First-principles data

Task: estimate the DFT-PBEsol result for Br substituting for Se (site 3 of 5) in Pb8Sn2Se5Te5 in P1 (1 in 10).
Answer: calculated HOMO-LUMO gap 0.000 eV

Q: What does rMS-RPBEl give for SnZrBr6(11-20) surface in R-3, rhombohedral (film 13.6 angstroms in thickness) (remark: doubtful: it includes the strain energy of another functional's geometry)?
A: The surface energy is -0.08 J/m2.

Task: estimate the PET-OMat-S (machine-learned potential) result for a neutral vacant nickel site (site 1 of 5) in CrNi14Ga in P4/mmm, tetragonal (relative to the pure elements, supercell of 32 atoms).
Answer: energy of formation 1.36 eV

Task: estimate the DFT-HSE06 result for a neutral vacant oxygen site (site 2 of 4) in La3CuO6 in Cmc21, orthorhombic (relative to the pure elements, supercell of 40 atoms).
Answer: energy of formation -0.07 eV

Task: estimate the DSH result for Cs2TlCl5 in I4mm, tetragonal.
Answer: calculated maximum bandgap in the neighbourhood of the Fermi energy 5.373 eV and calculated HOMO-LUMO gap 5.373 eV

Q: What does DFT-r2SCAN give for K2Te3 in Pnma, orthorhombic?
A: The a is 16.28 Å, the b is 10.16 Å and the c lattice constant is 4.696 Å.
As measured, it has a = 15.938, b = 10.097, c = 4.686 Å (diffraction, on the paper's own axes).

Task: estimate the DFT-r2SCAN result for Hf substituting for Nb in NbMo5 in C2/m (1 in 6).
Answer: DOS within ~0.4 eV of E_F 0.550 states/eV per atom

Task: estimate the SevenNet-0 (machine-learned potential) result for KNa5P2 in P-6m2, hexagonal (remark: doubtful: the cell and its end members may not have kept one structure).
Answer: excess enthalpy over a mechanical mixture of P63/mmc Na3P and P63/mmc K3P 49.18 meV/atom

Task: estimate the DD-r2SCANH result for mercury at the zinc position (site 4 of 7) in CdZn7S8 in Pm, monoclinic (1 of 14 replaced).
Answer: calculated maximum bandgap in the neighbourhood of the Fermi energy 3.354 eV and calculated HOMO-LUMO gap 3.354 eV

Task: estimate the DFT-r2SCAN result for Ta substituting for La in La2Sn2O7 in Fd-3m (1 in 8) (remark: doubtful: the moment doesn't fit the electron count, so bands are partly filled on this k-mesh).
Answer: total magnetic moment per cell 1.889 μB and largest single-site spin moment (m_max) 0.447 μB

Q: What does DFT-r2SCAN give for the (100) surface of CoPtCu in I4mm (10.6 Å film)?
A: The work function φ is 4.64 eV.

Task: estimate the DFT-r2SCAN result for MgHf2O5 in Cmcm (remark: doubtful).
Answer: effective mass of electrons 0.51 m₀

Task: estimate the DD-r2SCANH result for copper at the magnesium position in MgCdZn2Se4 in I-42m, tetragonal (1 of 5 replaced).
Answer: calculated maximum bandgap in the neighbourhood of the Fermi energy 1.645 eV, calculated HOMO-LUMO gap 0.788 eV, total magnetic moment per cell 1 μB and largest single-site spin moment (m_max) 0.425 μB

Task: estimate the DFT-HSE06 result for Mn2FeAl3 in P4/mmm, tetragonal.
Answer: total magnetic moment per atom 1.16 μB/atom

Task: estimate the DFT-PBEsol result for Ca2LaCu in P4mm, tetragonal (remark: without LO-TO splitting).
Answer: ω_max(Γ) 163 cm^-1

Q: What does DFT (LDA) give for potassium at the strontium position in SrMg5 in P4/mmm, tetragonal (1 of 9 replaced) (remark: doubtful)?
A: The DOS within ~0.4 eV of E_F is 0.488 states/eV per atom.